Computed values

Task: estimate the PBEsol result for TiO2(001) surface (Pnma) (slab thickness = 4.5 Å).
Answer: IP 6.4 eV
As measured, TiO2 (P42/mnm) has an ionisation energy of 7.36 eV (single crystal, (001) face, photoelectron spectroscopy).

Task: estimate the HSE06 result for a nanosheet of Ge2SSe (Pmc21) (2 layers thick) (remark: doubtful: the step to a band edge, which was taken from another method's bands, may not hold here).
Answer: IP 5.1 eV
When Ge2SSe (alloy, Pnma) is measured, the ionisation energy is 5.6 eV (XPS).

Task: estimate the rev-vdW-DF2 result for Sr2PdO3(001) surface (Immm) (slab thickness = 19.1 Å).
Answer: IP 3.1 eV

Task: estimate the PBE+D4 result for a nanosheet of BiBr3 (C2/m) (2 layers thick).
Answer: IP 7.1 eV

Task: estimate the HSE06@PBE result for the (10-10) surface of wurtzite ZnTe (P63mc) (11.1 Å film).
Answer: IP 5.6 eV
Experiment gives ZnTe (F-43m) an ionisation energy of 5.79 eV.

Q: What does HSE06@PBE give for α-Li2O(111) surface (slab thickness = 21.4 Å)?
A: The IP is 5.2 eV.

Q: What does PBEsol give for In2GaSbAs2(11-20) surface (P3m1) (slab thickness = 8.6 Å)?
A: The IP is 4.8 eV.

Q: What does PBE give for the (11-20) surface of In2PAs (P3m1) (10.7 Å film)?
A: The IP is 5.1 eV.

Task: estimate the optB88-vdW result for wurtzite CdTe(11-20) surface (P63mc) (slab thickness = 6.9 Å).
Answer: IP 5.6 eV
In experiments on CdTe (F-43m), the ionisation energy is 5.7 eV.

Task: estimate the LDA result for In2CTe(11-20) surface (R3m) (slab thickness = 7.9 Å).
Answer: IP 5.1 eV

Q: What does HSEsol give for a film, in (110) orientation, of CdGeAs2 (thickness ≈ 8 Å, indices referred to the ordered cell, Bi substituted for the outermost As)?
A: The IP is 4.8 eV.

Q: What does LDA give for tetragonal ZrO2(100) surface (slab thickness = 9.0 Å)?
A: The IP is 5.5 eV.

Q: What does PBEsol give for monoclinic Ag2CO3(001) surface (slab thickness = 4.9 Å)?
A: The IP is 5.8 eV.

Q: What does HSEsol give for rock-salt LiCl(001) surface (slab thickness = 12.7 Å)?
A: The IP is 8.1 eV.

Task: estimate the HSE06@PBE result for a nanosheet of Mo4S6TeSe (remark: doubtful).
Answer: IP 6.1 eV

Q: What does PBE+D3 give for a nanosheet of hexagonal GaTe (1 ML)?
A: The IP is 5.2 eV.
In experiments on GaTe (C2/m), the ionisation energy is 4.95 eV.

Task: estimate the HSE06@PBE result for the (110) surface of zinc-blende GaP (F-43m) (11.7 Å film).
Answer: IP 5.8 eV
Experiment gives the (110) surface of GaP (F-43m) an ionisation energy of 6.01 eV ((110) face).

Q: What does r2SCAN+rVV10 give for the (001) surface of wulfenite (PbMoO4) (slab thickness = 12.3 Å)?
A: The IP is 7.2 eV.

Q: What does optB88-vdW give for a nanosheet of Hf3SSe5 (R3) (2 layers thick)?
A: The IP is 6.0 eV.

Task: estimate the r2SCAN+rVV10 result for hexagonal GaN(10-10) surface (slab thickness = 8.4 Å).
Answer: IP 5.9 eV
In experiments on GaN (P63mc), the ionisation energy is 7.5 eV (p-type; sum of electron affinity and band gap).

Q: What does HSE06@PBE give for SnGe2SeTe2(11-20) surface (P3m1) (slab thickness = 8.5 Å)?
A: The IP is 5.0 eV.

Q: What does TPSS give for rutile GeO2(100) surface (slab thickness = 6.6 Å)?
A: The IP is 8.5 eV.

Task: estimate the PBEsol result for Ga3PAs2(10-10) surface (P63mc) (slab thickness = 6.8 Å).
Answer: IP 5.0 eV

Q: What does LDA give for the (001) surface of AlAs (Pa-3) (7.0 Å film)?
A: The IP is 5.8 eV.
In experiments on AlAs (F-43m), the ionisation energy is 6 eV.

Q: What does PBEsol give for the (110) surface of AlN (F-43m) (7.8 Å film)?
A: The IP is 5.5 eV.
Experimentally, AlN (P63mc) has an ionisation energy of 9.5 eV (air-exposed epitaxial film, unchanged after sputter and anneal, synchrotron ARUPS).

Task: estimate the PBEsol result for the (100) surface of stishovite (SiO2) (slab thickness = 12.6 Å).
Answer: IP 8.6 eV
Experimentally, SiO2 (amorphous) has an ionisation energy of 9.4 eV.

Task: estimate the HSE06 result for a nanosheet of BiSbSeTe2.
Answer: IP 5.5 eV

Q: What does PBE+D3(BJ) give for a nanosheet of PbSn3O4 (Pmm2) (2 layers thick) (remark: doubtful)?
A: The IP is 4.9 eV.

Q: What does SCAN give for Pb2SSe(11-20) surface (R-3m) (slab thickness = 10.8 Å)?
A: The IP is 4.6 eV.

Task: estimate the PBE result for the (11-20) surface of AgGaO2 (P3m1) (9.6 Å film) (remark: doubtful: the cells may differ in a second way, such as a distortion that only some of them made, so their differences needn't come from the stated change).
Answer: IP 6.0 eV

Q: What does PBE+D3(BJ) give for a nanosheet of MnBi2Te4 (R-3m) (2 layers thick)?
A: The IP is 4.6 eV.

Q: What does PBE give for wurtzite InAs(11-20) surface (slab thickness = 4.4 Å)?
A: The IP is 5.3 eV.
Experiment gives InAs (F-43m) an ionisation energy of 5.31 eV (photothreshold).